DFT results

When FeGe2F6 (P-1) (-1% biaxial strain in the (001) plane) is calculated with r2SCAN+rVV10, the volume per atom is 14.7 Å3/atom. We ran r²SCAN on HgGeTeO6 (P312, trigonal) and found that its volume per atom is 12.4 Å3/atom. We ran r²SCAN on La3IrNi2Pb3 (P-62m, hexagonal) (-2.25% biaxial strain in the (0001) plane) and found that its volume per atom is 23.0 Å3/atom. We ran PET-OMat-S (machine-learned potential) on Sn3SeTe2 (P-3m1) (P3m1 order with 17% unlike pairs) and found that its volume per atom is 31.1 Å3/atom. When HfZr5Se6 (P-62m, hexagonal) is calculated with optB86b-vdW, the volume per atom is 22.5 Å3/atom. When high-temperature cubic Ni3Sn (at 4 GPa) is calculated with r²SCAN, the volume per atom is 12.4 Å3/atom. In experiments on Ni3Sn (Fm-3m) at ambient pressure, the volume is 13.37 Å³/atom (diffraction). When MoRu2RhAl2 (P4mm, tetragonal) is calculated with r²SCAN, the volume per atom is 13.7 Å3/atom. When Y3PdNiCuSi3 (P-6, hexagonal) (-2.4% biaxial strain in the (0001) plane) is calculated with HSE, the volume per atom is 17.2 Å3/atom. We ran r²SCAN on InAlO3 (R3c, rhombohedral) (-3% biaxial strain in the (10-10) plane) and found that its volume per atom is 9.8 Å3/atom. When Al5N3PAs (Imm2) is calculated with GGA-PBEsol, the volume per atom is 14.1 Å3/atom. We ran PET-OMat-S (machine-learned potential) on Cu2NiSn3 (Cmmm, orthorhombic) and found that its volume per atom is 18.8 Å3/atom. We ran HSE on CuAg3Cd2Ge2S2Te6 (P1, triclinic) (at 4 GPa) and found that its volume per atom is 26.8 Å3/atom. When LaNi4Ag (F-43m, cubic) is calculated with r²SCAN, the volume per atom is 14.7 Å3/atom. When Nb2PbC (P63/mmc) is calculated with OFR2, the volume per atom is 16.3 Å3/atom. When C14H12O8S4 (P-1, triclinic) (+0.5% uniaxial strain along [001]) is calculated with r2SCAN+D4, the volume per atom is 11.2 Å3/atom. In the lab, unstrained C14H12O8S4 (P-1) shows a volume of 11.43 Å³/atom (100 K, diffraction). When K3AuSn4 (Pmmn) (at 2 GPa) is calculated with r²SCAN, the volume per atom is 33.0 Å3/atom. We ran r²SCAN on Cs2IrBr5 (P4/mmm) and found that its volume per atom is 37.9 Å3/atom. We ran GGA-PBEsol on WNbV2C3 (R3m, rhombohedral) and found that its volume per atom is 10.6 Å3/atom. When V7Ge (Pm-3) is calculated with GGA-PBEsol, the volume per atom is 13.0 Å3/atom. When C2H8Cl2N4S2Zn (P-1, triclinic) is calculated with HSE06+D3, the volume per atom is 13.5 Å3/atom. We ran r2SCAN+rVV10 on Ta5WRu6 (Immm, orthorhombic) and found that its volume per atom is 15.5 Å3/atom. We ran LDA on HCl (Pnma) (at 1.5 GPa) and found that its volume per atom is 13.9 Å3/atom. Experimentally, HCl (Cmc21) at ambient pressure has a volume of 19.77 Å³/atom (diffraction). When AgZnTe2 (I-42d, tetragonal) is calculated with r²SCAN, the volume per atom is 29.7 Å3/atom. We ran PET-OMat-S+D3(BJ) (machine-learned potential) on C14H4Br10 (P-1, triclinic) (at 1 GPa) and found that its volume per atom is 16.2 Å3/atom. Experimentally, C14H4Br10 (P-1) at ambient pressure has a volume of 17.65 Å³/atom (273 K, diffraction). When O'3-NaNiO2 (C2/m) is calculated with GGA-PBEsol, the volume per atom is 9.8 Å3/atom. Measurements on it find a volume of 9.98 Å³/atom (diffraction). When B1 indium mononitride (-0.8% biaxial strain in the (001) plane) is calculated with SevenNet-l3i5 (machine-learned potential), the volume per atom is 12.9 Å3/atom. When unstrained InN (P63mc) is measured, the volume is 15.39 Å³/atom (diffraction). We ran GGA-PBEsol on ZrPtSb (Pnma, orthorhombic) and found that its volume per atom is 19.4 Å3/atom. When TiZrAl4 (F-43m, cubic) is calculated with PET-OMAD-S (machine-learned potential), the volume per atom is 16.5 Å3/atom. When VTi5C6 (C2/m, monoclinic) is calculated with PET-MAD-S 1.6 (machine-learned potential), the volume per atom is 10.0 Å3/atom. We ran vdW-DF-cx on ThCr2Si2-type BaCu2S2 (+0.75% uniaxial strain along [110]) and found that its volume per atom is 18.9 Å3/atom. Experimentally, unstrained BaCu2S2 (Pnma) has a volume of 19.51 Å³/atom (diffraction). When C22I14 (C2/m, monoclinic) is calculated with HSE06+D3, the volume per atom is 26.1 Å3/atom. We ran PET-OMat-S (machine-learned potential) on La2Cu2AlGa5 (Amm2, orthorhombic) (+2.4% uniaxial strain along [001]) and found that its volume per atom is 19.6 Å3/atom.